{"compound": "barium zirconium titanium oxide Ba2ZrTiO6", "space_group": "#25", "system": "-2.25% (001) biaxial strain, out-of-plane dimension fixed", "method": "PBEsol", "remark": "doubtful: it includes the strain energy of another functional's geometry", "energy relative to the unstrained structure [meV per atom]": -6.778}
{"compound": "TaNbO5", "space_group": "Pm", "method": "r²SCAN", "distance from tantalum to the closest atom in its first coordination shell [Å]": 1.929, "longest Ta–X distance (X = first-shell neighbor) [Å]": 2.174}
{"compound": "simple cubic Sb", "system": "P = 6 GPa", "method": "WC", "volume per atom [Å³ per atom]": 27, "measured": "Sb (Pm-3m) at ambient pressure: volume = 31.55 Å³/atom (diffraction)"}
{"compound": "MoSeTe", "system": "isolated sheet, +1.5% in-plane biaxial strain", "method": "Stillinger-Weber (force field)", "energy relative to the unstrained structure [meV per atom]": 5.439, "avg. in-plane σ2D (tension > 0) [N/m]": 1.645}
{"compound": "Ge3Si3N8", "space_group": "Pm", "method": "PBEsol", "volume per atom [Å³ per atom]": 12}
{"compound": "BaGa2H2", "space_group": "P-3m1", "method": "PW91", "near-Fermi-level density of states (DOS, window half-width ≈ 0.2 eV) [states/eV per atom]": 0.050}
{"compound": "ReO3-type WO3", "system": "uniaxial [110] strain of -2%", "method": "PET-OMAD-S (machine-learned potential)", "energy relative to the unstrained structure [meV per atom]": 3.745, "applied uniaxial stress (σ > 0 for tension) [GPa]": -4.181}
{"compound": "BaSrHfNbO6", "space_group": "#216", "method": "PW91", "near-Fermi-level density of states (DOS, window half-width ≈ 0.2 eV) [states/eV per atom]": 0.224}
{"compound": "cadmium mercury sulfide CdHgS2", "space_group": "#115", "method": "PET-OMat-S (machine-learned potential)", "lowest Γ-point phonon frequency excluding acoustic modes (imaginary reported as negative) [1/cm]": 36.60}
{"compound": "lithium bismuth chloride LiBiCl4", "space_group": "#12", "method": "SevenNet-l3i5+D3(BJ) (machine-learned potential)", "bulk modulus B0 [GPa]": 14}
{"compound": "α-Sn", "method": "LDA", "Hill-averaged Poisson ratio": 0.247, "estimated Vickers hardness (empirical correlation) [GPa]": 4.204, "polycrystalline longitudinal sound velocity [km/s]": 3.721, "shear sound speed (polycrystalline) [km/s]": 2.157, "Debye temperature derived from elastic moduli [K]": 222.3, "measured": "Debye temperature = 210 K (gray); Sn (I41/amd): Poisson's ratio = 0.33 (293 K, annealed), longitudinal speed of sound = 3300 m/s (293 K), transverse speed of sound = 1670 m/s (298 K, rolled); Sn (phase not stated): microindentation hardness = 7.1 kgf/mm² (projected-area hardness from both Knoop diagonals, 0.98 N load, high-purity metal, Knoop indenter)"}
{"compound": "Sn4SeTe3", "space_group": "#123", "method": "PET-OMat-S (machine-learned potential)", "Hill shear modulus [GPa]": 20.16, "isotropic Young's modulus in the Voigt–Reuss–Hill (VRH) scheme [GPa]": 51.53, "elastic tensor component C11 [GPa]": 64.88, "elastic tensor component C12 [GPa]": 44.46, "elastic tensor component C13 [GPa]": 6.42, "elastic tensor component C33 [GPa]": 104.2}
{"compound": "tantalum hafnium tungsten oxide TaHf2WO8", "space_group": "#35", "method": "SevenNet-l3i5 (machine-learned potential)", "bulk modulus B0 [GPa]": 211}
{"compound": "Ga3NPAs", "space_group": "#8", "method": "PET-MAD-S 1.6 (machine-learned potential)", "ΔHf [eV atom⁻¹]": -0.4}
{"compound": "Y6InBN8", "space_group": "#12", "method": "LDA", "mass density [g/cm^3]": 5.611, "mean NN distance [Å]": 2.054, "cell parameter a [Å]": 22.36, "b [Å]": 3.491, "unit-cell parameter c [Å]": 5.919, "cell angle beta (conventional cell) [degrees]": 99.00}
{"compound": "MoO3", "system": "sheet, +2% biaxial strain in its plane", "method": "LDA", "calculated minimum vertical band gap [eV]": 2.959}
{"compound": "Hf2SiGeO8", "space_group": "#10", "method": "PBEsol", "electron effective mass [m_0]": 0.44}
{"compound": "wurtzite SiGe", "space_group": "#186", "system": "uniaxial [1-100] strain of +2%", "method": "LDA", "volume per atom [Å³ per atom]": 21}
{"compound": "In6TeSe2S3", "space_group": "Cm", "system": "-1.2% uniaxial strain along [100]", "method": "LDA", "remark": "doubtful: the gap is so narrow that the bands may be inverted", "electron effective mass [m_0]": 0.06}
{"compound": "2H delafossite AlCuO2", "method": "PBEsol", "lowest Γ-point phonon frequency excluding acoustic modes (imaginary reported as negative) [1/cm]": 75.02, "mean electronic dielectric constant ε∞": 5.740, "mean long-wavelength refractive index": 2.396, "Δn (ne − no)": -0.361, "measured": "AlCuO2 (R-3m): electronic permittivity = 3.6 (single crystal, along c, refractive index from interference fringes)"}
{"compound": "hafnium molybdenum nitride HfMo5N6", "space_group": "#187", "method": "PET-MAD-S 1.6 (machine-learned potential)", "elastic tensor component C44 [GPa]": 136.5}
{"compound": "Zn5S3SeTe", "space_group": "#44", "system": "-1.5% isotropic strain within the (001) plane", "method": "LAK", "remark": "doubtful", "hole conductivity effective mass (directional harmonic mean) [m_0]": 0.484}
{"compound": "zinc cadmium oxide ZnCd3O4", "space_group": "#215", "system": "+0.5% isotropic strain within the (001) plane", "method": "PET-OMat-S+D3(BJ) (machine-learned potential)", "energy relative to the unstrained structure [meV per atom]": 0.157, "mean in-plane stress σ∥ (positive = tensile) [GPa]": 0.322}
{"compound": "TaZr2C2N", "space_group": "#156", "method": "PET-OMAD-S (machine-learned potential)", "Hill shear modulus [GPa]": 151.3, "isotropic Young's modulus in the Voigt–Reuss–Hill (VRH) scheme [GPa]": 376.1, "elastic tensor component C11 [GPa]": 440.1, "elastic tensor component C12 [GPa]": 131.8, "elastic tensor component C13 [GPa]": 163.1, "elastic tensor component C33 [GPa]": 396.0}
{"compound": "mercury cadmium sulfide HgCd3S4", "space_group": "#6", "system": "P = 4.5 GPa", "method": "HSE06@PBE", "calculated minimum vertical band gap [eV]": 1.755}
{"compound": "Cd3SeTe2", "space_group": "P3m1", "method": "PBEsol", "ΔHf [eV atom⁻¹]": -0.4}
{"compound": "Re4Ag intermetallic", "space_group": "#139", "method": "PBE", "near-Fermi-level density of states (DOS, window half-width ≈ 0.2 eV) [states/eV per atom]": 1.001}
{"compound": "wurtzite AlAs", "space_group": "P63mc", "method": "PBEsol", "volume per atom [Å³ per atom]": 23, "measured": "AlAs (F-43m): volume = 22.67 Å³/atom (diffraction)"}
{"compound": "indium aluminum oxide InAl3O6", "space_group": "#8", "system": "+1.6% isotropic strain within the (010) plane", "method": "LDA", "calculated band gap Eg [eV]": 2.9}
{"compound": "PrOCl", "space_group": "#129", "system": "-3% isotropic strain within the (001) plane", "method": "LDA", "strain perpendicular to the (001) plane [%]": 3.568}
{"compound": "calcium copper oxide CaCuO2", "space_group": "#123", "system": "+2.4% isotropic strain within the (001) plane", "method": "LDA", "near-Fermi-level density of states (DOS, window half-width ≈ 0.2 eV) [states/eV per atom]": 0.190, "avg. Fermi velocity vF [10⁵ m/s]": 6.314, "energy relative to the unstrained structure [meV per atom]": 18.72, "mean in-plane stress σ∥ (positive = tensile) [GPa]": 11.35}
{"compound": "omega-phase Ti", "method": "PBE", "cell parameter a [Å]": 4.576, "unit-cell parameter c [Å]": 2.829, "mass density [g/cm^3]": 4.648, "mean NN distance [Å]": 2.704, "distance from titanium to the closest atom in its first coordination shell [Å]": 2.642, "longest Ti–X distance (X = first-shell neighbor) [Å]": 2.997, "measured": "a = 4.625, c = 2.813 Å (ω, hP2, metastable, decompressed); Ti (hex, P63/mmc): density = 4.51 g/cm³"}